DFT results

Q: What does HISS+SOC give for NbAs in I41md?
A: The theoretical electronic band gap is 0.0 eV.
Experiment gives it a band gap of 0 eV (metallic, no gap).

Q: What does hybrid DFT (HSE06) give for SnAlSe in P4/nmm, no. 129?
A: The theoretical electronic band gap is 0.0 eV.

Task: estimate the hybrid DFT (HSE06) result for ferroelectric LiNbO3 in R3c.
Answer: theoretical electronic band gap 5.0 eV
In the lab, it shows an optical gap of 3.78 eV.

Task: estimate the DFT (PBEsol) result for AuSiAs in R3m, no. 160 (+1.5% uniaxial strain along [11-20]).
Answer: theoretical electronic band gap 0.4 eV

Task: estimate the PBEsol+DMFT result for Co4N in Pm-3m (+0.8% biaxial strain in the (001) plane).
Answer: theoretical electronic band gap 0.0 eV

Q: What does vdW-DF-cx give for Ce2Ru2Zn in Immm, no. 71 (on the lattice of La2Ru2Zn)?
A: The theoretical electronic band gap is 0.0 eV.

Task: estimate the hybrid DFT (HSE06) result for Li2Cd2PSb in R3m, no. 160.
Answer: theoretical electronic band gap 0.4 eV

Q: What does SCAN0 give for NaCl-type CdS (-1% biaxial strain in the (001) plane)?
A: The theoretical electronic band gap is 2.1 eV.
As measured, unstrained CdS (P63mc) has a band gap of 2.4 eV (295 K).

Task: estimate the DFT (r2SCAN) result for ScZn5 in F-43m, no. 216.
Answer: theoretical electronic band gap 0.0 eV

Q: What does PBEsol+DMFT give for NbVMn2 in Cmmm, no. 65?
A: The theoretical electronic band gap is 0.0 eV.

Task: estimate the DD-RSH-CAM result for BSiAsN4 in R3, no. 146 (on the lattice of BSiPN4).
Answer: theoretical electronic band gap 7.3 eV

Task: estimate the EV93 result for laitakarite (Bi4Se3) in R-3m.
Answer: theoretical electronic band gap 0.0 eV

Task: estimate the hybrid DFT (HSE06) result for wolframite-type ScTaO4 (-3% uniaxial strain along [010]).
Answer: theoretical electronic band gap 5.8 eV

Task: estimate the r2SCAN+rVV10 result for Hf2PtNi in Amm2, no. 38.
Answer: theoretical electronic band gap 0.0 eV

Q: What does hybrid DFT (HSE06) give for CsRb3K2As2 in P3m1, no. 156 (+1% uniaxial strain along [0001])?
A: The theoretical electronic band gap is 0.5 eV.

Q: What does PBEsol+D3 give for CaZnSi2N4 in I-4, no. 82?
A: The theoretical electronic band gap is 2.7 eV.

Task: estimate the hybrid DFT (HSE06) result for Pt3Al in Pm-3m (-0.75% uniaxial strain along [111]).
Answer: theoretical electronic band gap 0.0 eV

Task: estimate the hybrid DFT (HSE06) result for BaAuSn in P-6m2.
Answer: theoretical electronic band gap 0.0 eV

Q: What does hybrid DFT (HSE06) give for CsLiCu2Br4 in I222, no. 23?
A: The theoretical electronic band gap is 3.8 eV.

Q: What does HSEsol give for Pt7Ni2 in P-31m (at 2.5 GPa)?
A: The theoretical electronic band gap is 0.0 eV.

Task: estimate the hybrid DFT (HSE06) result for trigonal BaSi2 in P-3m1 (-0.8% uniaxial strain along [11-20]).
Answer: theoretical electronic band gap 0.0 eV
In experiments on unstrained BaSi2 (phase not stated), the band gap is 1.3 eV (approximate value).

Q: What does LAK give for YRh2NiB in P4/mmm?
A: The theoretical electronic band gap is 0.0 eV.

Task: estimate the hybrid DFT (HSE06) result for Cs2Al2P2S in C2/m, no. 12 (-2% biaxial strain in the (001) plane).
Answer: theoretical electronic band gap 2.6 eV

Q: What does hybrid DFT (HSE06) give for RhCu2In in P4/mmm, no. 123 (+2.4% uniaxial strain along [001])?
A: The theoretical electronic band gap is 0.0 eV.

Task: estimate the hybrid DFT (HSE06) result for Ca3In6BiSb2 in C2/m, no. 12.
Answer: theoretical electronic band gap 0.0 eV

Q: What does SOGGA give for LaIrGa3 in I4mm, no. 107 (on the lattice of LaNiGa3)?
A: The theoretical electronic band gap is 0.0 eV.

Q: What does r2SCANh give for InGa4P2As3 in R3m, no. 160 (-2.4% biaxial strain in the (0001) plane)?
A: The theoretical electronic band gap is 1.7 eV.

Q: What does DD-r2SCANH give for Al3P2As in Imm2, no. 44 (+0.8% biaxial strain in the (001) plane)?
A: The theoretical electronic band gap is 2.3 eV.

Q: What does revTPSS give for NbAuAl2 in P4/mmm, no. 123?
A: The theoretical electronic band gap is 0.0 eV.

Q: What does DFT (r2SCAN) give for In8As5Sb3 in R3m, no. 160?
A: The theoretical electronic band gap is 0.0 eV.

Task: estimate the DFT (r2SCAN) result for 2H-WTe2 (-1.6% uniaxial strain along [0001]).
Answer: theoretical electronic band gap 0.9 eV
Experiment gives WTe2 (1T' monolayer, Pmn21) a band gap of 0.06 eV (monolayer, film, doped, ARPES).

Task: estimate the hybrid DFT (HSE06) result for ScRhZn3Cd in R3m, no. 160.
Answer: theoretical electronic band gap 0.4 eV